DFT results

Task: estimate the GLLB-SC result for C6CaMg3 [Pm].
Answer: directional harmonic mean hole mass ⟨1/mh*⟩⁻¹ 1.613 m0

Q: What does PBEsol+D3(BJ) give for zinc diphosphide [Pna2_1]?
A: The directional harmonic mean hole mass ⟨1/mh*⟩⁻¹ is 0.376 m0, the VRH shear modulus G is 45.32 GPa, the Hill Young's modulus EH is 115.3 GPa, the VRH Poisson's ratio is 0.272 and the polycrystalline longitudinal sound velocity is 6.204 km/s.
In the lab, ZnP2 (P21/c) shows a hole mass of 4.27 m_e (along a, exciton reflectivity and transmission spectra). In the lab, ZnP2 (P43212) shows a shear modulus of 39.3 GPa (by ultrasound, on a single crystal).

Task: estimate the r2SCAN+D3(BJ) result for a 2D sheet of As2STe2 [R-3m] (2 layers) (remark: doubtful).
Answer: directional harmonic mean hole mass ⟨1/mh*⟩⁻¹ 0.276 m0

Q: What does DFT-r2SCAN give for HfZrPt2AlBi [I-4]?
A: The directional harmonic mean hole mass ⟨1/mh*⟩⁻¹ is 0.545 m0 and the mixing energy relative to Zr2Pt2AlBi and Hf2Pt2AlBi in the I-42d structure is -0.146 meV atom⁻¹.

Q: What does WC give for sodium tetrathiotantalate [I-42m]?
A: The directional harmonic mean hole mass ⟨1/mh*⟩⁻¹ is 3.229 m0.

Q: What does DFT-PBEsol give for Ba2O5RbTa [Immm] (remark: doubtful)?
A: The directional harmonic mean hole mass ⟨1/mh*⟩⁻¹ is 2.811 m0.

Task: estimate the DFT-PBEsol result for As7Cd4P [P1] (remark: doubtful).
Answer: directional harmonic mean hole mass ⟨1/mh*⟩⁻¹ 0.576 m0

Q: What does DFT-r2SCAN give for BaO3Sb [R-3] (remark: doubtful)?
A: The directional harmonic mean hole mass ⟨1/mh*⟩⁻¹ is 0.606 m0.

Task: estimate the DFT-r2SCAN result for Pb5S3Se2 [I4/mmm].
Answer: directional harmonic mean hole mass ⟨1/mh*⟩⁻¹ 0.152 m0

Task: estimate the v2-sregTM result for AsBe4N6Sb [Cm].
Answer: directional harmonic mean hole mass ⟨1/mh*⟩⁻¹ 0.694 m0

Q: What does DFT-PBEsol give for Al4As2InSb3 [Cm]?
A: The directional harmonic mean hole mass ⟨1/mh*⟩⁻¹ is 0.154 m0 and the mixing energy relative to In5As2Sb3 and Al5As2Sb3 in the Cm structure is 5.993 meV atom⁻¹.

Q: What does r2SCAN+D3(BJ) give for Al5GaIn2S4Se3Te [Cm]?
A: The directional harmonic mean hole mass ⟨1/mh*⟩⁻¹ is 0.344 m0 and the mixing energy relative to In2Al5GaTe4S4 and In2Al5GaSe4S4 in the Cm structure is 0.634 meV atom⁻¹.